First-principles data

HSE06 gives RbCuBr4 (P21/c) a calculated energy gap of 1.38 eV.

r²SCAN+rVV10 gives Co2O(PO4) (C2/c) an enthalpy of formation of -1.81 eV atom⁻¹.

r²SCAN+rVV10 gives Na2ReBr6 (sodium hexabromorhenate(IV)) (P42/mnm) an enthalpy of formation of -0.99 eV atom⁻¹.

r²SCAN+rVV10 gives PbB2O3F2 (Pc) a shear modulus of 65.9 GPa and a Young's modulus of elasticity of 148 GPa.

r2SCAN predicts that Ni4Al4Si (P-4c2) (no spin) has an enthalpy of formation of -0.34 eV atom⁻¹.

r²SCAN+rVV10 gives TlI3 (thallous triiodide) (Pmma) a net magnetic moment μ of 0.00 μ_B/atom.

r²SCAN+rVV10 gives Ca4OCl6 (P63mc) a net magnetic moment μ of 0.00 μ_B/atom.

r²SCAN+rVV10 predicts that PdBr2 (palladous bromide) (R-3) (no spin) has a volume of 26.2 Å³ per atom. Measurements on PdBr2 (C2/c) find a volume of 27.39 Å³/atom (diffraction).